We ran mBJ on CdMgO6Zn4 (P3m1) (+1.5% [1-100] uniaxial strain) and found that its computed band gap is 1.63 eV.
We ran PBEsol on Ni5Pt (Cmmm) (ferromagnetic configuration) and found that its computed band gap is 0.00 eV.
When LiO2P (P4mm) is calculated with rev-vdW-DF2, the computed band gap is 0.60 eV.
We ran HSE06 on ordered Mg0.25Hg0.25Zn0.5Te (P-4m2) (-2.25% [100] uniaxial strain) and found that its computed band gap is 1.39 eV.
We ran revPBE on 2H-CSi (P63mc) (starting from the wurtzite structure) and found that its computed band gap is 2.38 eV. In the lab, it shows a band gap of 3.2 eV (2H).
When BiCoZr (F-43m) (-1.5% [001] uniaxial strain) is calculated with r2SCAN0, the computed band gap is 2.06 eV.
When ordered Cd0.5Zn0.5Se (P3m1) (-0.5% isotropic strain within the (0001) plane) is calculated with B3PW91, the computed band gap is 1.90 eV. Experiment gives unstrained Cd0.5Zn0.5Se (alloy, F-43m) a band gap of 2.1 eV (experimental value quoted from Adachi's 2009 compilation).
When GeSn2Te3 (P-3m1) ((10-10) biaxial strain, ε∥ = +1.6%, ε⊥ = 0) is calculated with PBEsol, the computed band gap is 0.00 eV.
When ordered Ta0.5Nb0.5Al3 (Cmmm) (-2.25% isotropic strain within the (010) plane) is calculated with PBEsol, the computed band gap is 0.00 eV.
We ran LDA on orthorhombic BaO3Ti (-2% isotropic strain within the (100) plane) and found that its computed band gap is 1.90 eV. Experimentally, unstrained BaO3Ti (P4mm) has a band gap of 3.25 eV.
When a 2D slab of ordered W0.5Mo0.5Se1.5Te0.5 (uniaxial strain of -0.75% parallel to the shortest primitive vector) is calculated with PBEsol, the computed band gap is 1.35 eV.
We ran revPBE on SnCdTe2 (P-6m2) (at 4 GPa) and found that its computed band gap is 0.00 eV.
We ran PBEsol on Co2Ni2RuSi10 (I4mm) ((001) biaxial strain, ε∥ = -2.25%, ε⊥ = 0) and found that its computed band gap is 0.00 eV.
When tetragonal Al3Zr (+4.5% isotropic strain within the (001) plane) is calculated with r2SCAN, the computed band gap is 0.00 eV. Experimentally, unstrained Al3Zr (tetragonal, I4/mmm) has a band gap of 0 eV (a metal, no gap).
When Al3O6Sc (R32) (R32 atomic arrangement with 38% mixed pairs) is calculated with r2SCAN, the computed band gap is 5.65 eV.
When a 2D slab of Cl2Pb is calculated with LDA, the computed band gap is 2.77 eV.